Calculated properties

[r2SCAN meta-GGA] CrIrGa in P-62m, #189: mean atomic volume = 14.2 Å3/atom
[r2SCAN+rVV10] Ag2Zn3SiAs4 in Pmma, #51: mean atomic volume = 20.1 Å3/atom
[r2SCAN meta-GGA] BeB2O4 in Cc: mean atomic volume = 7.1 Å3/atom
[r2SCAN meta-GGA] V3O4 in Fdd2, #43: mean atomic volume = 10.1 Å3/atom
[r2SCAN meta-GGA] YSi2N3 in P21/c, #14: mean atomic volume = 12.8 Å3/atom
[r2SCAN meta-GGA] Ti2GeWN6 in Cc, #9: mean atomic volume = 11.1 Å3/atom
[DFT (PBEsol)] TaCoAs2 in Pnma, #62: mean atomic volume = 15.7 Å3/atom
[r2SCAN+rVV10] La2SnO4 in P212121, #19: mean atomic volume = 17.8 Å3/atom
[r2SCAN+rVV10] titanium triselenide in P21/m, #11: mean atomic volume = 21.8 Å3/atom
[r2SCAN meta-GGA] BaYO(BO3) in Ama2, #40: mean atomic volume = 14.5 Å3/atom
[r2SCAN+rVV10] UReO6 in P21/c, #14: mean atomic volume = 14.7 Å3/atom
[r2SCAN+rVV10] niobium dioxide in P21/c, #14: mean atomic volume = 11.6 Å3/atom [experiment: NbO2 (I41/a): volume 11.69 Å³/atom (diffraction)]
[r2SCAN+rVV10] hafnyl nitrate in P21/m, #11, NM calculation: mean atomic volume = 14.1 Å3/atom
[r2SCAN meta-GGA] Ta3Mo3ReOs in Ia-3, #206: mean atomic volume = 16.3 Å3/atom
[r2SCAN meta-GGA] BaRh4Si4 in I4/m, #87: mean atomic volume = 17.6 Å3/atom
[r2SCAN meta-GGA] Na2BaMgI6 in Pc, #7: mean atomic volume = 37.6 Å3/atom
[r2SCAN+rVV10] YC3N5 in Cm: mean atomic volume = 11.2 Å3/atom
[r2SCAN meta-GGA] SnGe2 in P-3, #147: mean atomic volume = 26.8 Å3/atom
[r2SCAN meta-GGA] MoPdAg2 in P21/m: mean atomic volume = 16.4 Å3/atom
[r2SCAN meta-GGA] In4B in P2/m, #10: mean atomic volume = 22.9 Å3/atom
[r2SCAN meta-GGA] CaNi3Se4 in C2/m: mean atomic volume = 19.5 Å3/atom
[r2SCAN+U+rVV10] CoSnWO6 in Pbcn, #60: mean atomic volume = 11.2 Å3/atom
[r2SCAN+rVV10] Si2CO2 in Cmc21, #36: mean atomic volume = 11.3 Å3/atom
[r2SCAN meta-GGA] NbIn5Al in Pmm2, #25: mean atomic volume = 23.6 Å3/atom
[revTPSS] SrMn2Co2Al2Ge2 in P4mm, #99: mean atomic volume = 14.9 Å3/atom
[DFT (PBEsol)] Bi3ZrIr4O14 in R-3m: mean atomic volume = 12.1 Å3/atom
[r2SCAN+rVV10] ScSiSe in P-3m1: mean atomic volume = 22.3 Å3/atom
[r2SCAN+U] Li7Mn9Rh7O32 in Cm, #8: mean atomic volume = 10.4 Å3/atom
[r2SCAN+U] copper(II) molybdate in Cmcm, #63: mean atomic volume = 12.8 Å3/atom [experiment: CuMoO4 (P-1): volume 12.68 Å³/atom (diffraction)]
[r2SCAN+rVV10] Mo3GeAs4 in P-4n2, #118: mean atomic volume = 16.0 Å3/atom
[r2SCAN meta-GGA] CaGa5Si3 in P21/m, #11: mean atomic volume = 20.4 Å3/atom
[r2SCAN+rVV10] PtHfIrO6 in Pmn21, #31: mean atomic volume = 11.2 Å3/atom